Calculated properties

Calculations on Sr2CdAlBi4 in I-4m2, tetragonal (-4.5% equibiaxial strain in (001)) with DFT (PBE) yield a volume per atom of 30.7 A^3/atom.
Calculations on Ga4As3Bi in Pmm2 (-1.5% biaxial strain in the (001) plane) with DFT (PBEsol) yield a volume per atom of 24.3 A^3/atom.
Calculations on Sn3PtS6Se2 in Cm with r2SCAN+D3(BJ) yield a volume per atom of 22.7 A^3/atom.
Calculations on VWN2 in Pmm2, orthorhombic with DFT (PBE) yield a volume per atom of 9.5 A^3/atom.
Calculations on Sr2NCl in R-3m (-1% biaxial strain in the (0001) plane) with DFT (PBEsol) yield a volume per atom of 22.1 A^3/atom. When unstrained Sr2NCl (R-3m) is measured, the volume is 22.81 Å³/atom (diffraction).
Calculations on VTaO4 in I-4m2 (-3% biaxial strain in the (110) plane) with LAK yield a volume per atom of 12.1 A^3/atom.
Calculations on SiGe in R-3m, rhombohedral (+0.75% equibiaxial strain in (0001)) with GFN1-xTB (tight binding) yield a volume per atom of 23.3 A^3/atom.
With PW91, we obtain for KO4Br in I4_1/a, tetragonal a volume per atom of 17.0 A^3/atom. Experimentally, KO4Br (Pnma) has a volume of 16.50 Å³/atom (diffraction).
Calculations on alpha-Li2O (-2% equibiaxial strain in (111)) with PET-MAD-S 1.6 (machine-learned potential) yield a volume per atom of 7.7 A^3/atom. Experimentally, unstrained Li2O (Fm-3m) has a volume of 8.22 Å³/atom (diffraction).
Calculations on K2LuCuI6 in Fm-3m, cubic with PET-OMat-S (machine-learned potential) yield a volume per atom of 40.1 A^3/atom.
Calculations on Ca2RuO4 in Cmce, orthorhombic (-1% equibiaxial strain in (001)) with PET-OMat-S (machine-learned potential) yield a volume per atom of 12.6 A^3/atom. In experiments on unstrained Ca2RuO4 (Pbca), the volume is 12.69 Å³/atom (diffraction).
Calculations on CaFeF4 in I4/mcm with PBE+U yield a volume per atom of 13.4 A^3/atom.
With SevenNet-l3i5 (machine-learned potential), we obtain for Sn3SiO8 in Cmmm, orthorhombic (under 15 GPa) a volume per atom of 10.6 A^3/atom.
Calculations on Ti2V2Si3Hf in Pmmm with PET-OMat-S (machine-learned potential) yield a volume per atom of 14.9 A^3/atom.
Calculations on 2H-CuInO2 with DFT (PBEsol) yield a volume per atom of 13.7 A^3/atom. Measurements on CuInO2 (R-3m) find a volume of 13.60 Å³/atom (diffraction).
With GFN1-xTB (tight binding), we obtain for SnGe3 in P3m1, trigonal a volume per atom of 26.2 A^3/atom.
Calculations on Ba3Cr2O8 in R-3m, rhombohedral with DFT (PBE) yield a volume per atom of 16.2 A^3/atom. Measurements on it find a volume of 15.68 Å³/atom (296 K, diffraction).
Calculations on MgZn7O8 in Pm, monoclinic (-1.6% equibiaxial strain in (010)) with PET-OMat-S (machine-learned potential) yield a volume per atom of 12.2 A^3/atom.
Calculations on HgZnS2 in P63mc (+2.4% uniaxial strain along [11-20]) with WC yield a volume per atom of 22.7 A^3/atom.
Calculations on Ga3V3N8 in P-6, hexagonal (uniaxial strain ∥ [11-20]: +1.6%) with DFT (PBEsol) yield a volume per atom of 12.9 A^3/atom.
With DFT (PBE), we obtain for WSiC2 in P6_3mc, hexagonal (-3.6% equibiaxial strain in (10-10)) a volume per atom of 11.3 A^3/atom.
With r2SCAN meta-GGA, we obtain for In2PAs in P-4m2, tetragonal a volume per atom of 27.1 A^3/atom.
Calculations on TaNbN2 in P3m1, trigonal with DFT (PBE) yield a volume per atom of 13.2 A^3/atom.
Calculations on WS3 in P4/ncc (at 3 GPa) with PET-OMat-S (machine-learned potential) (remark: doubtful: it relaxed to a cell whose proportions differ from the given one's by over 8%) yield a volume per atom of 23.0 A^3/atom.
With DFT (PBE), we obtain for In2AlP2As in Imm2 a volume per atom of 25.5 A^3/atom.
Calculations on CaF2 in Fm-3m, cubic with DFT (PBEsol) yield a volume per atom of 13.5 A^3/atom. Experiment gives CaF2 (Fm-3m) a volume of 13.58 Å³/atom (diffraction).
With GFN1-xTB (tight binding), we obtain for InGa2N3 in I-4m2, tetragonal (uniaxial strain ∥ [001]: -1%) a volume per atom of 14.1 A^3/atom.
Calculations on CoIr2Si6 in P-3m1 (+1% uniaxial strain along [1-100]) with optB86b-vdW yield a volume per atom of 14.7 A^3/atom.
Calculations on WMoN2 in P3m1 (+2.4% biaxial strain in the (0001) plane) with PET-MAD-S 1.6 (machine-learned potential) yield a volume per atom of 12.2 A^3/atom.
With PBE+D3(BJ), we obtain for Re2S3Se in Cm, monoclinic a volume per atom of 17.8 A^3/atom.
With DFT (PBEsol), we obtain for H2TiWO6 in R3, rhombohedral a volume per atom of 8.4 A^3/atom.
With DFT (PBEsol), we obtain for V2GeSn in P3m1 a volume per atom of 18.7 A^3/atom.